Computed values

an independent-particle absorption spectrum (r2SCAN+rVV10, shifted to HSE06's gap) predicts that LiH6AsO6 in #143 (gap: HSE06, wavelength: 589, thickness: 500) has a calculated height of the onset of absorption above the band gap of 0.47 eV, a spread of the onset of absorption between polarisations of 0.14 eV, an absorption coefficient at 589 nm of 0.00 per μm, a limiting solar efficiency of a film 500 nm thick of 0.0 %, a refractive index at 589 nm of 1.67 and a birefringence at 589 nm of 0.025.

r²SCAN gives Al6Fe6Nb in #71 a magnetic moment of 0.94 μB/atom.

DD-r2SCANH with spin-orbit coupling gives PdICl in Pc a calculated band gap of 1.27 eV.

Measurements on NiSi (Pnma) find a volume of 12.10 Å³/atom (diffraction). r²SCAN predicts that MnP-type NiSi has a volume of 11.9 Å³/atom.

r²SCAN gives Hg4Sc3C in #11 a magnetic moment of 0.04 μB/atom.

r2SCAN+U gives W2MnO4 in #141 a calculated band gap of 1.48 eV.

r²SCAN gives Pt2EuH6 in #123 a largest atomic moment of 6.63 μB, a magnetisation of 0.00 T, a size of the spin polarisation at Fermi level of 0.0 % and a lead of parallel spins over the best other order of -5 meV per magnetic atom.

r2SCAN+D4 gives NbOF3 in Imm2 a density of 4.21 g/cm³ and an energy above competing phases of 71 meV/atom.

r²SCAN predicts that CuCs3Br2F3 in #2 has a formation energy of -2.17 eV/atom.

r2SCAN+U predicts that MnRaO2 in #14 has a calculated band gap of 1.39 eV.

r²SCAN gives Mn5Ge3B in P63/mcm a volume of 12.4 Å³/atom.

HSE predicts that Mn3Fe2Se6 in P31m has a calculated least direct gap of 1.75 eV.

When AuTa3 (Pm-3n) is measured, the volume is 17.78 Å³/atom (diffraction). GGA-PBE gives A15 AuTa3 in #223 a volume of 18.0 Å³/atom.

In experiments on AlPd (phase not stated), the formation enthalpy is -180 kJ/mol, or -0.95 eV/atom. the RPA on formation and cohesion (on PBEsol's orbitals) gives B20 AlPd a cohesive energy by the RPA of 4.31 eV per atom and a formation energy by the RPA of -0.94 eV per atom.

r²SCAN predicts that Pt3GdB in #99 has a volume of 16.0 Å³/atom.

GGA-PBEsol gives Ti2HfB6 in #191 a rise of pressure for each kelvin at fixed volume and 300 K by PBEsol of 3.73 MPa/K.

As measured, As2O3 (P21/c) has a volume of 15.30 Å³/atom (diffraction). r2SCAN+D4 predicts that As2O3 in P212121 has a volume of 16.6 Å³/atom.

r2SCAN+rVV10 predicts that Cs6GaSb3 in P21/m has a shear modulus of 9 GPa and a Young's modulus of 23 GPa.

HSE gives CsSbF6 in #216 a calculated least direct gap of 8.18 eV, a density of 2.91 g/cm³ and an energy above competing phases of 31 meV/atom.

rev-vdW-DF2 gives Lu4N2Se3 in #12 a density of 8.35 g/cm³ and an energy above competing phases of 47 meV/atom.

r²SCAN predicts that VCrF6 in #148 has a formation energy of -3.19 eV/atom.

r2SCAN+rVV10 predicts that CdHgZr6 in #123 has a density of 8.03 g/cm³, a cohesive energy of 4.87 eV/atom and a states at Fermi level of 0.946 per eV per atom.

HSE gives AuLiBr4 in #112 a formation energy of -0.68 eV/atom.

r²SCAN predicts that CoVP2 in #164 has a volume of 13.0 Å³/atom.

r²SCAN gives LiCaAl in Imma a formation energy of -0.19 eV/atom.

r²SCAN gives Sb3O4Cl in #13 a formation energy of -1.37 eV/atom.

r²SCAN gives Ag2KF7 in #15 an energy to give off F2 of 1.08 eV per molecule and a mass that the first step gives off as F2 of 2.4 %.

r2SCAN0 predicts that SrSiF6 in #148 has a volume of 13.7 Å³/atom.

r2SCAN+U gives Ni2Li3F10 in #3 (remark: the magnetic order is undecided) a magnetic moment of 0.07 μB/atom.

GGA-PBE gives CuLaOSe in #129 a density of 6.72 g/cm³ and a cohesive energy of 5.38 eV/atom.

r²SCAN gives MoVMnO6 in #7 a largest atomic moment of 3.41 μB, a magnetisation of 0.75 T, a size of the spin polarisation at Fermi level of 100 % and a lead of parallel spins over the best other order of 23 meV per magnetic atom.

In experiments on MnCl2 (scacchite, R-3m), the density is 2.98 g/cm³ (specific gravity). r2SCAN+U+rVV10 predicts that MnCl2 in #224 has a density of 2.61 g/cm³ and an energy above competing phases of 186 meV/atom.